Task: estimate the DFT-PBEsol result for Bi4O4TeSe (space group Cmmm).
Answer: formation enthalpy -1.01 eV atom⁻¹

Task: estimate the rev-vdW-DF2 result for Ga3B3N4P2 (space group P3m1) (at 6 GPa).
Answer: cell parameter a 2.774 Å, c-axis lattice parameter 19.52 Å, ρ_calc 4.590 g/cm^3, average nearest-neighbour interatomic distance 1.870 Å, minimum first-shell distance around N 1.602 Å and distance from N to its farthest first-shell neighbor 1.880 Å

Task: estimate the r²SCAN+D3(BJ) result for Ga2AlN3 (space group R3).
Answer: calculated electronic band gap 2.87 eV
In the lab, Ga2AlN3 (alloy, P63mc) shows a band gap of 4.09 eV (film, photoluminescence peak).

Task: estimate the DFT-r2SCAN result for Au2Na (space group Fd-3m) (+1.5% uniaxial strain along [110]).
Answer: near-Fermi-level density of states (DOS, window half-width ≈ 0.2 eV) 0.241 states/eV per atom

Task: estimate the DFT-PBEsol result for Na2CaOF2 (space group P4/mmm) (-0.5% biaxial strain in the (001) plane).
Answer: ε_zz (z normal to the (001) plane) 0.172 %

Q: What does DFT-r2SCAN give for hexagonal NiSe (space group P63/mmc) (at 7.5 GPa)?
A: The cell parameter a is 3.595 Å, the c-axis lattice parameter is 5.149 Å, the ρ_calc is 7.932 g/cm^3, the average nearest-neighbour interatomic distance is 2.442 Å, the minimum first-shell distance around Ni is 2.442 Å and the distance from Ni to its farthest first-shell neighbor is 2.574 Å.
In the lab, NiSe (NiAs type, P63/mmc) at ambient pressure shows a = 3.66, c = 5.35 Å. In the lab, NiSe (hexagonal, P63/mmc) at ambient pressure shows a density of 7.2 g/cm³ (298 K).

Q: What does DFT-PBE give for rock-salt InN (space group Fm-3m)?
A: The Poisson's ratio (Hill) is 0.250, the polycrystalline longitudinal sound velocity is 5.873 km/s, the transverse sound velocity v_t of the polycrystalline aggregate is 3.392 km/s and the Debye temperature Θ_D from the average sound velocity is 473.6 K.
Experimentally, InN (wurtzite, P63mc) has a Debye temperature of 660 K (calorimetric, calorimetry).

Task: estimate the AM05 result for rock-salt AgF (space group Fm-3m) (-0.5% biaxial strain in the (110) plane).
Answer: V/N 14.9 Å³/atom
In experiments on unstrained AgF (Fm-3m), the volume is 14.89 Å³/atom (diffraction).

Q: What does WC give for L11 NiCu (-1.6% uniaxial strain along [1-100])?
A: The calculated electronic band gap is 0.00 eV.

Q: What does DFT (LDA) give for InGaTe2 (space group P4/mmm)?
A: The near-Fermi-level density of states (DOS, window half-width ≈ 0.2 eV) is 0.427 states/eV per atom and the Fermi-surface average of v_F is 8.156 10⁵ m/s.

Task: estimate the SevenNet-0 (machine-learned potential) result for Cs2IBr (space group P4/mmm).
Answer: elastic tensor component C44 2.73 GPa

Q: What does DFT-PBE give for Pt (space group Fm-3m)?
A: The near-Fermi-level density of states (DOS, window half-width ≈ 0.2 eV) is 1.895 states/eV per atom, the Fermi-surface average of v_F is 4.094 10⁵ m/s, the isotropically averaged Drude plasma energy is 8.474 eV and the orientation-averaged ρλ product is 3.601 10⁻¹⁶ Ω m².
In the lab, it shows a plasma energy of 6.6 eV (300 K, infrared Drude fit).

Q: What does DFT-PBEsol give for IrMn (space group C2/m)?
A: The magnetic moment is 0.00 μ_B/atom.

Q: What does HSE06@PBE give for cubic BiAlO3 (at 8 GPa)?
A: The calculated E_g^dir is 3.063 eV.

Q: What does DFT (LDA) give for CuAu-ordered GaAlN2 (space group P-4m2)?
A: The V/N is 10.7 Å³/atom.

Task: estimate the DFT-r2SCAN result for YAl3O6 (space group R3) (+0.8% uniaxial strain along [0001]).
Answer: avg. transverse strain ε_T -0.139 %

Q: What does DFT-PBEsol give for Ta3WC2N2 (space group Cm) (remark: doubtful: it includes the strain energy of another functional's geometry)?
A: The formation enthalpy is -0.77 eV atom⁻¹.

Task: estimate the DFT-PBE result for InAlO3 (space group Pm-3m).
Answer: incompressibility 179 GPa

Task: estimate the EAM (force field) result for Fe2Ni (space group P-3m1) (-3.6% biaxial strain in the (0001) plane, other dimensions held).
Answer: total energy per atom referenced to zero strain 47.64 meV/atom and mean in-plane stress σ_∥ (positive = tensile) -21.97 GPa

Task: estimate the DFT-PBEsol result for Ag3Cu3In2 (space group Pmm2).
Answer: near-Fermi-level density of states (DOS, window half-width ≈ 0.2 eV) 0.338 states/eV per atom

Task: estimate the DFT-PBE result for Y3Ni2Al7 (space group R-3m).
Answer: V/N 18.1 Å³/atom

Q: What does DFT-PBE give for SnGe4S5 (space group I4/mmm) (on the lattice of SnGe4Se5)?
A: The calculated electronic band gap is 0.00 eV.

Q: What does optB88-vdW give for Ti3NbSi2Ge2 (space group Pmmm) (at 16 GPa)?
A: The V/N is 14.4 Å³/atom.

Q: What does AM05 give for MnB2 (space group P6/mmm) (+1.5% biaxial strain in the (0001) plane)?
A: The near-Fermi-level density of states (DOS, window half-width ≈ 0.4 eV) is 0.273 states/eV per atom and the largest local magnetic moment (spin contribution) is 2.203 Bohr magnetons.
In the lab, unstrained MnB2 (P6/mmm) shows an ordered moment of 2.6 μB (powder, for Mn, neutron diffraction).